{"compound": "CrNbO4", "space_group": "Cmmm", "system": "+2.25% uniaxial strain along [010], other dimensions held", "method": "GGA-PBE", "density of states N(E) averaged over approximately EF ± 0.2 eV [states/eV per atom]": 0.157, "electron spin polarization in an energy window around EF [%]": 95.46, "maximum atom-resolved spin moment [μ_B]": 2.342, "E(ε) − E(0) [meV/atom]": 5.879, "σ (uniaxial, tension positive) [GPa]": 7.269}
{"compound": "Ga3 In1 Se4", "space_group": "P3m1", "system": "+1.2% axial strain in the [11-20] direction", "method": "HSE06+D3(BJ)", "calculated band-gap energy [eV]": 1.27}
{"compound": "Co2 Ni1 Si6", "space_group": "I4/mmm", "system": "+1% equibiaxial strain in (100)", "method": "GFN1-xTB (tight binding)", "atomic volume [Å3/atom]": 14.1}
{"compound": "Ga1 Ge1 S4 Sb1", "space_group": "I-4m2", "method": "PET-OMAD-S (machine-learned potential)", "formation energy [eV atom⁻¹]": -0.27}
{"compound": "Hf1 Mo2 Re1 S8", "space_group": "P3m1", "method": "GGA-PBE", "remark": "doubtful: the smearing may have much effect on the result", "magnetic moment per atom [Bohr magnetons per atom]": 0.00}
{"compound": "K2NiF4-type Ba₂SnO₄", "system": "+3% equibiaxial strain in (001)", "method": "GGA-PBEsol", "atomic volume [Å3/atom]": 17.1, "measured": "unstrained Ba2SnO4 (I4/mmm): volume 16.17 Å³/atom (diffraction)"}
{"compound": "F2 In2 O5 Pb3", "space_group": "I4/mmm", "method": "GGA-PBEsol", "effective mass of electrons [m_0]": 0.48}
{"compound": "F4 Fe1 Rb1", "space_group": "P4/mmm", "method": "PBEsol+U", "maximum atom-resolved spin moment [μ_B]": 4.387}